Calculated properties

## vanadium aluminum carbide MAX phase
PBE results
lattice constant a: 2.908 Å
lattice parameter c: 13.14 Å
mass density: 4.862 g/cc
average distance from each atom to its closest neighbor: 2.198 Å
measured: a = 2.918 Å (powder, X-ray diffraction), density = 4.82 g/cm³ (211 MAX phase, theoretical density from lattice parameters)

## CrB-type CaSi [Cmcm]
PBEsol results
lattice constant a: 4.479 Å
lattice constant b: 10.66 Å
lattice parameter c: 3.865 Å
mass density: 2.453 g/cc
average distance from each atom to its closest neighbor: 2.741 Å
measured: a = 4.59, b = 10.795, c = 3.91 Å (diffraction, on the paper's own axes), density = 2.39 g/cm³

## Ti2Nb3CN4 [Immm, #71], +1.2% biaxial strain in the (010) plane
PBEsol results
lattice constant a: 3.085 Å
lattice constant b: 4.300 Å
lattice parameter c: 15.59 Å
mass density: 7.109 g/cc
average distance from each atom to its closest neighbor: 2.150 Å
shortest bond length from N to its first coordination sphere: 2.152 Å

## zirconium monosilicide [Fm-3m, #225]
rVV10 results
average DOS within approximately ±0.2 eV of the Fermi level: 0.253 states/eV per atom
average Fermi velocity: 4.365 10⁵ m/s
Hill shear modulus: 46.22 GPa
Young's modulus E in the Hill approximation: 121.7 GPa
elastic modulus C11: 259.6 GPa
elastic modulus C12: 35.36 GPa

## pre-perovskite lead titanium oxide
PBEsol results
lattice constant a: 12.38 Å
lattice parameter c: 3.771 Å
mass density: 6.961 g/cc
average distance from each atom to its closest neighbor: 1.913 Å
measured: a = 12.385, c = 3.82 Å (293 K, synchrotron powder diffraction); PbTiO3 (P4mm): density = 7.9 g/cm³ (single crystal)

## 3C-silicon carbide [F-43m, #216]
r2SCAN+D3(BJ) results
remark: doubtful: it includes the strain energy of another functional's geometry
E − E(P63mc): 1.29 meV/atom

## lithium scandium tetrafluoride [R-3m, #166], at 3 GPa
PBE results
lattice constant a: 3.685 Å
lattice parameter c: 16.80 Å
mass density: 3.224 g/cc
average distance from each atom to its closest neighbor: 2.100 Å
shortest bond length from Li to its first coordination sphere: 2.271 Å
longest Li bond length in the first coordination shell: 2.280 Å

## LaTe2I2, two-dimensional structure
r2SCAN results
CBM depth below vacuum: 4.61 eV

## ordered Cd0.2Hg0.4Zn0.4Te [Imm2, #44], +0.75% uniaxial strain along [100]
Stillinger-Weber (force field) results
remark: without LO-TO splitting
maximum zone-center phonon frequency (no LO-TO splitting): 267 1/cm

## CaMg2Sb2 [P-3m1], on the lattice of CaMg2Bi2
PBEsol results
remark: without LO-TO splitting
maximum zone-center phonon frequency (no LO-TO splitting): 233 1/cm

## ordered CdS0.5Se0.5 [P3m1, #156], +2.25% biaxial strain in the (11-20) plane, other dimensions held
Stillinger-Weber (force field) results
strain energy per atom: 11.18 meV/atom
direction-averaged in-plane stress σip (positive for tension): 2.916 GPa

## CdSnO3 [R32]
r2SCAN results
calculated minimum direct band gap: 1.308 eV
measured: CdSnO3 (Pnma): band gap = 3.0 eV (powder)

## Ni3Sn3Si [Cm, #8]
PET-OMat-S (machine-learned potential) results
bulk elastic modulus: 105 GPa

## ordered PdTe0.5Se0.5S, two-dimensional structure, +2% biaxial strain in its plane
PBE results
calculated band-gap energy: 0.92 eV

## V2Cr2O3F9 [C2, #5]
PBE+U results
formation energy: -2.84 eV/atom

## KCdI3 [Pm-3m, #221], at 6 GPa
r2SCAN results
lattice constant a: 5.602 Å
mass density: 5.026 g/cc
average distance from each atom to its closest neighbor: 3.033 Å
shortest bond length from Cd to its first coordination sphere: 2.801 Å
longest Cd bond length in the first coordination shell: 2.801 Å
volume strain εV: -16.17 %